Calculated properties

| compound | symmetry | system | theory | remark | result | experimental value |
|---|---|---|---|---|---|---|
| Fe₂Pt₃Ni₃ | P4mm | -2% (001) biaxial strain | GGA-PBE | - | D(E) averaged from about 0.2 eV below to about 0.2 eV above EF 0.827 states/eV per atom; spin polarization P close to the Fermi level -54.38 %; largest local magnetic moment (spin contribution) 3.120 μB | - |
| bcc Cs | - | +3% (111) biaxial strain, out-of-plane dimension fixed | GGA-PBEsol | - | mean nearest-neighbour (NN) spacing 5.201 angstrom; shortest bond length from Cs to its first coordination sphere 5.201 angstrom; largest Cs–ligand distance in the first coordination shell 5.340 angstrom | - |
| AlBN₂ | P6̄m2 | under 4 GPa pressure | MACE-MPA-0+D3(BJ) (machine-learned potential) | - | frequency of the lowest Γ-point optical mode (negative values denote imaginary frequencies) -295.2 cm^-1 | - |
| BaSrTi₂O₆ | Cm | -1% [100] uniaxial strain | rigid-ion Morse (force field) | - | atomic volume 12.4 Å3/atom | - |
| W₂MoGeSi₅ | Cm | - | GGA-PBE | - | atomic volume 13.9 Å3/atom | - |
| FeB2N3 | R32 | spins alternating (10-10) planes | GGA-PBEsol | - | D(E) averaged from about 0.4 eV below to about 0.4 eV above EF 0.391 states/eV per atom; largest local magnetic moment (spin contribution) 1.315 μB; energy relative to the ferromagnetically initialized state -62.83 meV per Fe atom | - |
| PtPdTe₄ | P2₁/c | +1.2% [001] uniaxial strain | HSE | - | calculated bandgap 0.00 eV | - |
| Cd₂As₃I | C2/c | - | GGA-PBEsol | - | calculated bandgap 0.75 eV | - |
| Cd₆S₃Se₂Te | P31m | +3% [11̄00] uniaxial strain | PBE+D3(BJ) | - | calculated minimum direct band gap 0.433 eV | - |
| ordered Hf₀.₂Zr₀.₈O₂ | I4/mmm | -2.25% (001) biaxial strain | SevenNet-l3i5+D3(BJ) (machine-learned potential) | - | total energy per atom referenced to zero strain 15.62 meV per atom; average in-plane stress (tensile positive) -9.398 GPa | - |
| SnGe₃S₂Se₂ | Pm | - | rev-vdW-DF2 | - | directionally averaged hole effective mass (harmonic mean) 0.554 m0 | - |
| AuPdIn8 | C222 | - | rSCAN | doubtful: it includes the strain energy of another functional's geometry | formation energy from the elements -0.19 eV atom⁻¹ | - |
| ordered PtGe₀.₅Si₀.₅ | Pmma | - | GGA-PBE | - | formation energy from the elements -0.47 eV atom⁻¹ | - |
| Co₃Pd | Imm2 | ferromagnetic order | LAK | doubtful: it includes the strain energy of another functional's geometry | formation energy from the elements 0.08 eV atom⁻¹ | - |
| Ge2Si3C3Sn2 | P3m1 | +0.5% biaxial strain in the (0001) plane | rev-vdW-DF2 | - | (0001) out-of-plane strain -0.132 % | - |
| cubic LaAlO3 | Pm-3m | on the lattice of YAlO3 | GGA-PBE | - | mean nearest-neighbour (NN) spacing 2.010 angstrom; La-site bond length averaged over the 12 nearest neighbours 2.625 angstrom | - |
| MnS | I4̄m2 | +2% (001) biaxial strain | PET-OMat-S (machine-learned potential) | doubtful | total energy per atom referenced to zero strain 2.811 meV per atom; average in-plane stress (tensile positive) 0.957 GPa | - |
| ordered NbAs₀.₅P₀.₅ | Imm2 | -1% (001) biaxial strain | AM05 | doubtful | D(E) averaged from about 0.2 eV below to about 0.2 eV above EF 0.182 states/eV per atom | - |
| Sr₂HfZrO₆ | Amm2 | - | HSE06@PBE | - | calculated bandgap 5.39 eV | - |
| LaY₃O₆ | R3̄ | R3 ordering, 12% unlike pairs | GGA-PBEsol | - | ρ_calc 5.583 g/cc; mean nearest-neighbour (NN) spacing 2.234 angstrom; cell length a 5.856 angstrom; cell length c 30.14 angstrom | - |
| fluorite-type CoSi₂ | - | - | MACE-MPA-0 (machine-learned potential) | - | polycrystalline shear modulus in the Voigt-Reuss-Hill approximation 72.91 GPa; polycrystalline Young's modulus (Hill) 194.3 GPa; single-crystal elastic constant C11 240.9 GPa; single-crystal elastic constant C12 169.9 GPa; single-crystal elastic constant C44 117.6 GPa | Young's modulus = 160 GPa, C11 = 225 GPa (single crystal, 298 K, ultrasonic), C12 = 138 GPa (single crystal, 298 K, ultrasonic), C44 = 84 GPa (single crystal, 298 K, ultrasonic) |
| CuAlI4 | - | sheet, +1% biaxial strain in its plane | PBE+D3(BJ) | - | frequency of the lowest Γ-point optical mode (negative values denote imaginary frequencies) -80.72 cm^-1 | - |
| Ba₂Si | Fm3̄m | - | BLYP+D3(BJ) | - | formation energy from the elements -0.45 eV atom⁻¹ | Ba2Si (Pnma): formation enthalpy = -107 kJ/mol (powder, Knudsen effusion vapour pressures) |
| Co₃Pt₂ | C2/m | - | LDA (VWN) | - | magnetic moment per atom 1.17 μ_B/atom | - |
| Mn₂IrCoGe₂ | P6̄m2 | +2% (0001) biaxial strain | DFT-LDA | - | magnetic moment per atom 0.98 μ_B/atom | - |
| T2-V₅B₂Si | - | -1% (001) biaxial strain | r²SCAN | - | (001) out-of-plane strain 0.565 % | - |
| HfNbN2 | P-6m2 | -1% uniaxial strain along [11-20] | GGA-PBEsol | - | D(E) averaged from about 0.2 eV below to about 0.2 eV above EF 0.327 states/eV per atom; avg. Fermi velocity vF 4.750 10⁵ m/s; total energy per atom referenced to zero strain 1.528 meV per atom; applied uniaxial stress (σ > 0 for tension) -4.779 GPa | - |
| GaAlB2N4 | Cm | -2% biaxial strain in the (100) plane | MACE-MPA-0 (machine-learned potential) | - | total energy per atom referenced to zero strain 10.62 meV per atom; average in-plane stress (tensile positive) -10.43 GPa | - |
| Nb₂Si₃C₅ | R3m | under 2 GPa pressure | GGA-PBEsol | - | volume strain εV -0.948 % | - |
| Nb₂Mo₂CO₃ | P3m1 | fixed Nb₂Mo₂CN₃ cell | vdW-DF | - | D(E) averaged from about 0.2 eV below to about 0.2 eV above EF 0.700 states/eV per atom | - |
| LiCaPb2 | F-43m | on the lattice of LiCaIn2 | GGA-PBEsol | - | calculated bandgap 0.00 eV | - |
| NbWS₄ | P3̄m1 | - | PBE+D3(BJ) | - | formation energy from the elements -1.04 eV atom⁻¹ | - |